{"compound": "tetragonal Ga2GeSe", "space_group": "I-42d", "method": "revM06", "calculated smallest direct gap [eV]": 2.530}
{"compound": "tetragonal CaTi2Cu3", "space_group": "P4/mmm", "system": "in the CaTi2Ir3 lattice", "method": "HSE06", "calculated band gap [eV]": 0.00}
{"compound": "trigonal ordered Sc0.5In0.5N", "space_group": "P3m1", "system": "at a pressure of 12 GPa", "method": "LDA", "volume [Å³/atom]": 12.7}
{"compound": "tetragonal dimanganese boride (Mn2B)", "space_group": "I4/mcm", "system": "biaxial ε_∥ = +1%, (100) plane", "method": "r2SCAN", "calculated band gap [eV]": 0.00, "measured": "unstrained Mn2B (phase not stated): band gap = 0 eV (a metal, no gap)"}
{"compound": "hexagonal YRh3Ga2", "space_group": "P6/mmm", "method": "r2SCAN", "formation energy [eV/atom]": -0.83}
{"compound": "trigonal TiSnTe4", "space_group": "P3m1", "method": "PBEsol+DMFT", "calculated band gap [eV]": 0.00}
{"compound": "Cu2InAlS4", "space_group": "I-42m", "system": "-4.5% uniaxial strain along [001], other dimensions held", "method": "HSE06", "calculated band gap [eV]": 1.88}
{"compound": "TiTaAlC", "space_group": "P63mc", "method": "PBEsol+DMFT", "largest lasting moment of a d shell in the paramagnet [μB]": 0.091, "largest instantaneous moment of a d shell [μB]": 1.554, "mass enhancement of the quasiparticles": 1.063}
{"compound": "monoclinic BeZn3S2Se2", "space_group": "Pm", "method": "HISS", "calculated smallest direct gap [eV]": 3.469, "hole mass (harmonic mean over directions) [m_e]": 0.409, "shear modulus (Hill average) [GPa]": 38.33, "Young's modulus (Hill average) [GPa]": 98.52, "Poisson's ratio (Hill average)": 0.285, "longitudinal speed of sound in a polycrystal [km/s]": 5.321}
{"compound": "monoclinic Cs2HgPo2", "space_group": "C2/m", "method": "HSE06", "calculated band gap [eV]": 1.45}
{"compound": "trigonal CsNaPH", "space_group": "P3m1", "system": "at a pressure of 2 GPa", "method": "DD-r²SCANH", "calculated smallest direct gap [eV]": 3.149}
{"compound": "Cu2HgPbSe4", "space_group": "I-42m", "method": "PBEsol", "density of states within about 0.2 eV of the Fermi level [states/eV per atom]": 0.295}
{"compound": "monoclinic ordered Mg0.25Cd0.75S", "space_group": "C2/m", "method": "HSE06", "calculated band gap [eV]": 1.53}
{"compound": "α-divanadium pentoxide", "space_group": "Pmmn", "method": "r²SCAN+D3(BJ)-ATM", "remark": "without LO-TO splitting", "highest zone-center phonon [cm-1]": 1048, "measured": "highest zone-centre phonon = 992 cm⁻¹ (Raman spectroscopy)"}
{"compound": "tetragonal CuAgMnSiTe4", "space_group": "I-4", "method": "r2SCAN", "formation energy [eV/atom]": -0.22}
{"compound": "monoclinic molybdenum diphosphide (MoP2)", "space_group": "C2/m", "system": "at a pressure of 12 GPa", "method": "LDA", "volume [Å³/atom]": 13.4}